Computed values

(100) Cu<sub>2</sub>NiSn surface (space group Pmn2<sub>1</sub>), 6.4 Å film / MACE-MPA-0 (machine-learned potential) / specific surface energy 0.94 J/m^2
(110) ordered Hf<sub>0.5</sub>Zr<sub>0.5</sub>N surface (space group P4/mmm), 6.9 Å film / PBEsol / electronic density of states near the Fermi level (within about 0.2 eV) 0.323 states/eV per atom
ordered GaTe<sub>0.375</sub>Se<sub>0.375</sub>S<sub>0.25</sub> (space group Pm) / r²SCAN / orientationally averaged effective hole mass (harmonic average) 0.335 m0
TaNb<sub>2</sub>C<sub>3</sub> (space group P-3m1), titanium substituting for niobium, 1 in 8 / PBE / substitution energy -0.72 eV
Ti<sub>2</sub>HfCN<sub>2</sub> (space group Imm2), neutral hafnium vacancy, 30-atom cell / r²SCAN / mean outward displacement of first-shell atoms from the defect site 0.068 Å / maximum displacement of a host atom from its unrelaxed position 0.145 Å
alpha-CuAlCl<sub>4</sub>, silicon substituting for aluminum, 1 in 4 / PBEsol / net spin magnetic moment per cell 0.999 μ_B / largest single-site spin moment (m<sub>max</sub>) 0.225 μ_B
Al<sub>2</sub>Si<sub>2</sub>O<sub>7</sub>, thin (001)-oriented layer, about 9 Å thick (on the ordered crystal's own axes), with Ga for the outermost Al / PBEsol / theoretical E<sub>g</sub> (direct) 4.012 eV
ordered MoSe<sub>1.25</sub>S<sub>0.75</sub> (space group P1), neutral antisite selenium on the molybdenum sublattice (site 4 of 4), 24-atom cell / r2SCAN+D3(BJ) / mean outward displacement of first-shell atoms from the defect site 0.100 Å / maximum displacement of a host atom from its unrelaxed position 0.242 Å
VNbC<sub>2</sub> (space group P-6) / PBEsol / theoretical VBM–CBM gap 0.00 eV
(110) NbP surface (space group I4<sub>1</sub>md), 5.9 Å film / PET-OMat-S (machine-learned potential) / specific surface energy 2.12 J/m^2
PbCdTe<sub>2</sub> (space group R3m), 2D slab, 1 layer / PBE+D3(BJ) / mean distance to the closest neighbouring atom 2.884 Å / vertical distance between the top and bottom atoms 5.403 Å / unit-cell parameter a 4.531 Å
Hf<sub>2</sub>Au, thin (110)-oriented layer, about 9 Å thick, with Cd for the outermost Au / optB88-vdW / electronic density of states near the Fermi level (within about 0.2 eV) 1.291 states/eV per atom
LiBC<sub>5</sub> (space group Amm2) / PBE / unit-cell parameter a 3.861 Å / cell parameter along the b axis 7.646 Å / unit-cell parameter c 4.429 Å / D<sub>calc</sub> 1.976 g cm⁻³ / mean distance to the closest neighbouring atom 1.589 Å / shortest nearest-neighbor distance 1.443 Å
ordered W<sub>0.5</sub>Mo<sub>0.5</sub>Se<sub>0.5</sub>Te<sub>1.5</sub> (space group P3m1) / HSE06@PBE / theoretical widest band gap in the vicinity of the Fermi level 1.085 eV / theoretical energy gap between occupied and unoccupied states 1.085 eV
(11-20) ordered Hg<sub>0.5</sub>Zn<sub>0.5</sub>Se<sub>0.5</sub>Te<sub>0.5</sub> surface (space group R3m), 8.6 Å film / r²SCAN / ionization potential 5.51 eV
Ir2GaPb (space group P-6m2), (11-20) surface, 3.9 Å film / PBE / mean distance to the closest neighbouring atom 2.534 Å / slab thickness d between the centres of the outermost atoms 3.714 Å / shortest nearest-neighbor distance 2.435 Å
Nb<sub>2</sub>CAs MAX phase, bismuth substituting for arsenic, 1 in 8 / r²SCAN / unit-cell parameter a 3.351 Å / unit-cell parameter c 12.05 Å / avg. dopant–NN distance (6 neighbors) 2.813 Å / relative change in mean atomic volume 1.986 %
Mg2Zn5O7 (space group R3m), Cu substituting for Zn (site 5 of 5), 1 in 15 / AM05 (remark: doubtful: it includes the strain energy of another functional's geometry) / substitution energy 2.63 eV
SnC (space group P3m1) / r²SCAN / electronic density of states near the Fermi level (within about 0.4 eV) 0.076 states/eV per atom
NbSeSI<sub>2</sub>, 2D slab / PBE0@PBE / electron affinity (EA) 2.93 eV
WRu (space group R-3m), (11-20) surface, 5.5 Å film / PBEsol / electronic density of states near the Fermi level (within about 0.2 eV) 1.142 states/eV per atom
(100) RuNiSi<sub>4</sub> surface (space group C2/m), 12.5 Å film / PET-OMat-S (machine-learned potential) / specific surface energy 1.23 J/m^2
Zr<sub>2</sub>AlN (space group P6<sub>3</sub>/mmc), neutral zirconium vacancy, 32-atom cell / PBEsol / electronic density of states near the Fermi level (within about 0.4 eV) 0.388 states/eV per atom
ordered W<sub>0.75</sub>Mo<sub>0.25</sub>O<sub>3</sub> (space group P4), vanadium substituting for tungsten (site 1 of 3), 1 in 6 / PBEsol / theoretical widest band gap in the vicinity of the Fermi level 0.214 eV
double perovskite Ba<sub>2</sub>LiOsO<sub>6</sub> / PBE / unit-cell parameter a 8.182 Å; vs lab value: a = 8.105 Å (diffraction)
(001) B20 NiSi surface, 6.8 Å film / optB86b-vdW / electronic density of states near the Fermi level (within about 0.2 eV) 0.386 states/eV per atom
VSe2 (space group P-3m1), sheet, 4 layers / LDA (remark: not the ground state) / magnetization M 0.00 μB/atom
(100) AgCuNiSn surface (space group Pmn2<sub>1</sub>), 8.9 Å film / r²SCAN (remark: doubtful) / electronic density of states near the Fermi level (within about 0.2 eV) 0.537 states/eV per atom
W2S3Se (space group Pmc21), sheet, 1 layer / GLLB-SC / theoretical E<sub>g</sub> (direct) 2.483 eV
α-AlF<sub>3</sub> (space group R-3c), cadmium substituting for aluminum, 1 in 8 / SCAN / net spin magnetic moment per cell 1 μ_B / largest single-site spin moment (m<sub>max</sub>) 0.188 μ_B
NaLi<sub>3</sub>AgCl<sub>3</sub>Br<sub>2</sub> (space group Imm2) / PBEsol / E<sub>f</sub> -1.48 eV atom⁻¹
ordered Ga<sub>0.25</sub>Al<sub>0.75</sub>N (space group Pm) / PBEsol / volume per atom 10.7 Å3/atom